First-principles data

Task: estimate the HSE06 result for a film, in (100) orientation, of PdCu8 (parent-cubic {110} orientation, with a thickness of about 12 Å).
Answer: calculated E_gap 0.0 eV

Q: What does MS0 give for the Ni_W defect in hexagonal WN (#187) (substitution level 1/18)?
A: The electronic DOS in a window of about ±0.4 eV centered on the Fermi energy is 0.427 states/eV per atom.

Task: estimate the HSE06 result for In substituting for Hg (site 2 of 2) in MgCd3Hg2Te6 (C2) (1 in 6) (remark: doubtful).
Answer: substitution energy 0.4 eV

Q: What does PBEsol give for monoclinic NiCu (#12)?
A: The cell volume per atom is 11 Å3/atom.

Task: estimate the r²SCAN result for the Mo_Cu defect in delafossite CuGaO2 (#166) (x_Mo = 14.3%) (remark: doubtful: the result may have an error that comes from the set-up or the analysis).
Answer: largest single-site spin moment (m_max) 2.405 μB

Q: What does HSE06 give for the V_Fe^{0} defect in tetragonal BaFeP (#129) (24-atom supercell, elemental reference states) (remark: doubtful: it includes the strain energy of another functional's geometry)?
A: The formation energy E_f is 0.4 eV.

Task: estimate the PBEsol result for the V_In^{0} defect in orthorhombic Sc2InN3 (#47) (supercell size: 24 atoms) (remark: doubtful: the moment doesn't fit the electron count, so bands are partly filled on this k-mesh).
Answer: calculated largest eigenvalue gap in the neighborhood of the Fermi level 0.651 eV and calculated energy separation between the highest filled and lowest empty states 0.000 eV

Q: What does TPSS give for Mg2NiSO3 (Amm2) (remark: doubtful: it includes the strain energy of another functional's geometry)?
A: The formation energy from the elements is -1.7 eV per atom.

Task: estimate the PBEsol result for tetragonal Ag4SiO4 (#86) (remark: doubtful: it relaxed to a cell whose proportions differ from the given one's by over 8%).
Answer: cell volume per atom 14 Å3/atom
Measurements on it find a volume of 14.75 Å³/atom (diffraction).

Task: estimate the PBEsol result for the (010) surface of monoclinic Ni2Zr3Ge4 (#12) (film thickness 8.0 Å).
Answer: electronic DOS in a window of about ±0.2 eV centered on the Fermi energy 0.533 states/eV per atom

Q: What does PET-MAD-S 1.6+D3(BJ) (machine-learned potential) give for orthorhombic BeZnTe2 (#26)?
A: The VRH shear modulus G is 30.88 GPa, the Young's modulus E in the Hill approximation is 77.43 GPa, the Hill-averaged Poisson ratio is 0.254, the isotropic aggregate V_P is 4.140 km/s, the shear sound speed (polycrystalline) is 2.378 km/s and the Debye characteristic temperature from elastic data is 268.7 K.

Q: What does HISS give for an ultrathin sheet of hexagonal MoTe2 (#187) (1L)?
A: The CBM effective mass is 0.44 m0.